Calculated properties

The (0001) surface of hcp Ru (P63/mmc) (12.9 Å film) was studied in WC, where its electronic DOS in a window of about ±0.2 eV centered on the Fermi energy equals 1.028 states/eV per atom. Within r2SCAN+D3(BJ)-ATM, a sheet of Ga2TeSe (R3m) (1 layer) (remark: doubtful) is found to have an ionisation energy of 5.35 eV. As measured, InN (P63mc) has a band gap of 0.7 eV (approximate). Within HSEsol, wurtzite InN (P6₃mc) is found to have a calculated Eg of 0.63 eV. Within DFT (PBE), the (110) surface of Sc2PtZn (Fm-3m) (6.9 Å film) is found to have a workfunction of 3.69 eV. Within optB88-vdW, the GaInS₃ (112̄0) surface (R3c) (d_slab = 6.4 Å) is found to have an EA of 5.33 eV. NiCu₃ (Pm3̄m) was studied in DFT (PBEsol), where its lattice constant a equals 3.536 Å, its density equals 9.366 g cm⁻³, its average nearest-neighbor distance ⟨dNN⟩ equals 2.500 Å and its shortest interatomic distance d_min equals 2.500 Å. Within r2SCAN meta-GGA, S substituting for I (next to 6 Na) in KNa3I4 (Pm-3m) (1 in 16) is found to have a total spin moment per cell of 0.997 Bohr magnetons and a largest single-site spin moment (m_max) of 0.439 Bohr magnetons. A sheet of Hf3S5Se (Cm) (2 layers) was studied in GLLB-SC (remark: doubtful), where its me* equals 0.46 mₑ. YLa₂Se₃ (Immm) was studied in AM05 (remark: doubtful: it includes the strain energy of another functional's geometry), where its E_f equals -1.91 eV atom⁻¹. Zinc incorporated on the thallium sublattice (Zn_Tl) in InTl (R3̄m) (sublattice concentration 1/16) was studied in LAK (remark: doubtful: it includes the strain energy of another functional's geometry), where its substitution energy equals 0.44 eV. Within PBE+D3(BJ), MoSeS (C2/m) is found to have a lattice constant a of 25.47 Å, a unit cell dimension b of 3.211 Å, a unit-cell edge length c of 5.549 Å, a density of 6.181 g cm⁻³, an average nearest-neighbor distance ⟨dNN⟩ of 2.439 Å and a β angle of the conventional unit cell of 101.4 °. Silicon incorporated on the nitrogen sublattice (Si_N) in Al₂GaInN₄ (P4̄2m) (sublattice concentration 1/16) was studied in r2SCAN+D4, where its total spin moment per cell equals 1 Bohr magnetons and its largest single-site spin moment (m_max) equals 0.164 Bohr magnetons. Experimentally, SrC2 (I4/mmm) has a volume of 19.09 Å³/atom (diffraction). tetragonal SrC2 (I4/mmm) was studied in r2SCAN meta-GGA, where its average volume per atom equals 19.1 Å^3/atom. Within DFT (PBEsol), a sheet of HfSn3S4Se2Te2 (remark: doubtful: it includes the strain energy of another functional's geometry) is found to have a mixing energy relative to isostructural Sn₂S₂SeTe and Hf₂S₂SeTe sheets of 19.18 meV atom⁻¹. Within vdW-DF-C09, a neutral sodium-on-tungsten antisite defect (Na_W) in WNa₂O₄ (Fd3̄m) (pure-element reservoirs, 56-atom supercell) (remark: doubtful: it includes the strain energy of another functional's geometry) is found to have a ΔEf of 15.21 eV. Within DFT-LDA, the IrSbTe (010) surface (Pca2₁) (d_slab = 12.8 Å) is found to have an EA of 4.82 eV. Within DFT-LDA, the (10-10) surface of MoAl5 (P6322) (8.5 Å film) is found to have an electronic DOS in a window of about ±0.2 eV centered on the Fermi energy of 0.510 states/eV per atom. Sr₂K₅As₃ (I4/mmm) was studied in HSE06@PBE, where its calculated minimum direct energy gap equals 0.914 eV. Within PBE+D3(BJ), a 2D sheet of rhombohedral Bi₂Se₃ (R3̄m) (layer count 2) is found to have a cleaving energy of 0.41 J/m2. Measurements on bulk GeO2 (rutile, P42/mnm) find a band gap of 4.68 eV (10 K, optical absorption). the tetragonal GeO₂ (001) surface (d_slab = 7.3 Å) was studied in PBE+D3(BJ), where its calculated Eg equals 0.44 eV. Experiment gives TiO2 (rutile, P42/mnm) a mean surface energy of 2.2 J/m² (anhydrous surface). The (100) face of rutile (TiO₂) (d_slab = 4.6 Å) was studied in DFT (PBE) (remark: doubtful: it includes the strain energy of another functional's geometry), where its surface energy γ equals 0.64 J/m2. Zn₃MgO₄ (Amm2) was studied in DFT (PBEsol) (remark: doubtful), where its static dielectric constant κ equals 8.3. A neutral cesium monovacancy (V_Cs) in Os₂CsO₆ (I4₁/amd) (supercell of 36 atoms) was studied in DFT (PBE) (remark: doubtful: the average over energy may be far from the value at the Fermi level itself, and can even change the other way), where its electronic DOS in a window of about ±0.4 eV centered on the Fermi energy equals 0.607 states/eV per atom. Within rev-vdW-DF2, MoWNbS₆ (Cm) is found to have an electronic DOS in a window of about ±0.2 eV centered on the Fermi energy of 0.333 states/eV per atom.